First-principles data

Mn₄SiV₃ (space group R-3m, No. 166) (-2% uniaxial strain parallel to [1-100]) was studied in PET-OMat-S (machine-learned potential), where its average volume per atom equals 11.5 A^3/atom.
Within HSE, MnS₃Sn (space group P2₁/m, No. 11) (cell parameters taken from CoMnS₃) is found to have a largest local spin magnetic moment μ_spin of 0.141 Bohr magnetons.
As₃Ga₄InP₂ (space group Imm2, No. 44) was studied in PET-OMat-S (machine-learned potential), where its average volume per atom equals 23.6 A^3/atom.
Cu3Au-type Pt₃Ti (-1% uniaxial strain parallel to [110]) was studied in HSE (remark: doubtful), where its density of states within about 0.2 eV of the Fermi energy equals 0.220 states/eV per atom and its average electron speed at the Fermi level equals 3.533 10⁵ m/s.
Within HSEsol, SrCaMgH6 (space group P3m1) is found to have an average volume per atom of 10.9 A^3/atom.
When BaNbO3 (Pm-3m) is measured, the volume is 13.18 Å³/atom (diffraction). Within WC, cubic perovskite BaNbO₃ is found to have an average volume per atom of 13.6 A^3/atom.
CdGa₄SSb₄ (space group R3m, No. 160) (uniaxial ε_[11-20] = +2.4%, ε⊥ = 0) was studied in HSE, where its mean NN distance equals 2.589 Å, its shortest Ga–neighbor distance in the first coordination shell equals 2.325 Å and its distance from gallium to the furthest atom in its first coordination sphere equals 2.677 Å.
Within HISS, n-butane (C₄H₁₀) (remark: doubtful) is found to have a hole effective mass (harmonic mean over directions) of 3.101 m_0.
Within SevenNet-l3i5 (machine-learned potential), Ba₃FGaO₄ (space group I4/mcm, No. 140) is found to have a modulus of rigidity (Hill average) of 34.86 GPa, a VRH-averaged elastic modulus E of 90.38 GPa, a C11 of 103.3 GPa, a C12 of 57.76 GPa, a C13 of 52.20 GPa and a C33 of 138.2 GPa.
InPb₃Pd₂ (space group Fmm2, No. 42) was studied in GGA-PBEsol, where its bulk modulus B0 equals 81 GPa.
Within PBEsol+DMFT, Pt₃Si₃Ti₂Zr (space group P3m1, No. 156) is found to have a highest long-lived on-site d-electron moment in the paramagnetic (PM) phase of 0.063 Bohr magnetons and a maximum short-time (τ = 0) d-shell moment of 1.572 Bohr magnetons.
Experimentally, AlLaO3 (Pm-3m) has a volume of 11.08 Å³/atom (diffraction). Within DFT-LDA, cubic perovskite AlLaO₃ is found to have an average volume per atom of 10.5 A^3/atom.
AsK₃P₂ (space group C2/c, No. 15) (+0.8% uniaxial strain parallel to [100]) was studied in GGA-PBEsol, where its E(ε) − E(0) equals 0.032 meV atom⁻¹ and its uniaxial stress (tension positive) equals 0.047 GPa.
Pt2Cu4Al9 (space group P-3m1) was studied in GGA-PBEsol, where its density of states within about 0.4 eV of the Fermi energy equals 0.242 states/eV per atom.
CrPt₅ (space group Pm, No. 6) (+2.4% uniaxial strain parallel to [010]) was studied in HSE, where its calculated band gap equals 0.00 eV.
Within PET-OMat-S (machine-learned potential), Co₂FePd₂ (space group I4mm, No. 107) is found to have a wavenumber of the lowest-lying optical phonon at the Brillouin zone centre (negative if imaginary) of 91.37 1/cm.
ordered Hg₀.₆Mg₀.₄Te (space group R-3m, No. 166) was studied in HSE (remark: doubtful: it includes the strain energy of another functional's geometry), where its ΔHf equals -0.36 eV per atom.
Within DFT-LDA, BeMgS₄Zn₂ (space group I-42m, No. 121) is found to have a calculated Eg^dir of 2.760 eV.
PuSbTe (space group P4/nmm, No. 129) was studied in GGA-PBEsol, where its a-axis length equals 4.265 Å, its unit-cell edge length c equals 8.797 Å, its crystal density equals 10.24 g/cm3 and its mean NN distance equals 3.072 Å.
Within GGA-PBEsol, Ge₃Nb₂SiTa₄Zr₂ (space group I4mm, No. 107) (+1.6% uniaxial strain parallel to [001]) is found to have an average volume per atom of 17.6 A^3/atom.
Pb3Sn2SSe4 (space group R3m) (-1.5% biaxial strain in the (0001) plane) was studied in GGA-PBEsol, where its E(ε) − E(0) equals 3.019 meV atom⁻¹ and its mean in-plane stress (negative in compression) equals -1.180 GPa.
Within rVV10, Al₃InSTe₅ (space group Cm, No. 8) is found to have a bulk modulus B0 of 25 GPa.
Within optB88-vdW, RePd5 (space group Cmmm) (+2.4% biaxial strain in the (001) plane, other dimensions held) is found to have a density of states within about 0.2 eV of the Fermi energy of 0.984 states/eV per atom.
Sn2Pb2HgS5 (space group Cm) was studied in GGA-PBEsol, where its average nearest-neighbor distance at the 6-coordinate S site equals 2.892 Å.